DFT results

compound & symmetry & system & method & cell volume per atom [Å^3/atom] & measured \\
\hline
cubic CdTe & - & +2.4% [110] uniaxial strain & DFT (r2SCAN) & 35.5 & unstrained CdTe (F-43m): volume = 34.01 Å³/atom (diffraction) \\
ZrN & P63/mmc, #194 & +0.5% [0001] uniaxial strain & DFT (PBEsol) & 11.8 & unstrained ZrN (Fm-3m): volume = 11.99 Å³/atom (diffraction) \\
Al2LuLaO6 & Fm-3m, #225 & - & SevenNet-l3i5 (machine-learned potential) & 10.5 & - \\
zincblende GaAs & - & +2% [111] uniaxial strain & bond-order (force field) & 23.0 & unstrained GaAs (F-43m): volume = 22.59 Å³/atom (diffraction) \\
GaInNAs & Pm, #6 & +1% [010] uniaxial strain & PET-OMat-S (machine-learned potential) & 19.5 & - \\
NiPtTe2 & R3m, #160 & - & DFT (LDA) & 20.4 & - \\
TiSiO4 & P2, #3 & - & DFT (r2SCAN) & 16.3 & - \\
GaAl4N5 & R3m, #160 & -0.8% (0001) biaxial strain & PET-MAD-S 1.6 (machine-learned potential) & 10.5 & - \\